Computed values

We ran AM05 on RhTi (P4/mmm, #123) (+2% biaxial strain in the (001) plane, other dimensions held) and found that its average DOS within approximately ±0.2 eV of the Fermi level is 1.334 states/eV per atom and its ⟨vF⟩ is 3.356 10⁵ m/s.
When Ni2PtCo3W2 (Pmm2, #25) is calculated with r²SCAN, the bulk modulus K is 289 GPa.
We ran SCAN+rVV10 on VSn2PtS8 (P2/m) and found that its total magnetic moment per atom is 0.08 Bohr magnetons per atom.
When PtVSe3Te (Cm, #8) is calculated with rev-vdW-DF2, the average DOS within approximately ±0.2 eV of the Fermi level is 0.490 states/eV per atom, the spin polarisation in the vicinity of the Fermi level is 51.43 % and the max. atomic spin moment ms is 0.975 μ_B.
When PbCo4Sc5 (P4/mmm, #123) is calculated with LDA, the calculated band-gap energy is 0.00 eV.
When MnPt (P4/mmm, #123) (+2% biaxial strain in the (100) plane) is calculated with MS-PBEl, the max. atomic spin moment ms is 3.860 μ_B. When unstrained MnPt (P4/mmm) is measured, the ordered moment is 4.3 μB (powder, for Mn, 295 K, neutron diffraction).
We ran PET-OMat-S (machine-learned potential) on ordered Cd0.75Hg0.25S0.5Se0.5 (R3m, #160) (-0.8% biaxial strain in the (11-20) plane) and found that its elastic strain energy is 0.841 meV atom⁻¹ and its half-trace of the in-plane stress tensor (compression negative) is -0.606 GPa.
When Tl3Pu (Pm-3m, #221) is calculated with GGA-PBEsol, the heat of formation is -0.19 eV/atom.
We ran vdW-DF-cx on AlWO4 (Cmmm, #65) (+0.75% uniaxial strain along [010]) and found that its calculated band-gap energy is 0.00 eV.
We ran PET-OMAD-S (machine-learned potential) on Al5N3PSb (R3m, #160) and found that its wavenumber of the lowest-lying optical phonon at the Brillouin zone centre (negative if imaginary) is -31.69 cm^-1.
We ran GGA-PBEsol on U2CoPtPb (Pmc21) and found that its volumetric mass density is 15.77 g/cm3, its mean nearest-neighbour distance is 2.723 Å, its unit-cell parameter a is 3.362 Å, its cell length b is 7.586 Å, its c is 7.739 Å and its mean bond length between the Pb site and its 14 nearest neighbours is 3.231 Å.
We ran r²SCAN on ScFeSb (P63mc) (spins alternating (0001) planes) (remark: doubtful: it includes the strain energy of another functional's geometry) and found that its ΔE relative to the FM-initialized calculation is 268.4 meV per Fe atom.
We ran r²SCAN on Pd4Zr3Sb2As2 (I-42m, #121) and found that its volumetric mass density is 7.626 g/cm3, its mean nearest-neighbour distance is 2.656 Å, its unit-cell parameter a is 6.316 Å, its c is 11.93 Å and its mean bond length between the Pd site and its 7 nearest neighbours is 2.681 Å.
We ran rVV10 on Li2TeI6 (R-3, #148) and found that its volume is 34.9 A^3/atom.
When silver gallium oxide (P3m1, #156) is calculated with r²SCAN, the volumetric mass density is 7.534 g/cm3, the mean nearest-neighbour distance is 2.033 Å, the unit-cell parameter a is 2.965 Å, the c is 6.066 Å and the mean first-shell distance ⟨R⟩ for the O site is 2.170 Å.
When BeZnSn2As4 (I-4) is calculated with PET-MAD-S 1.6 (machine-learned potential) (remark: without LO-TO splitting), the highest-frequency Γ mode without LO–TO splitting is 498 cm^-1.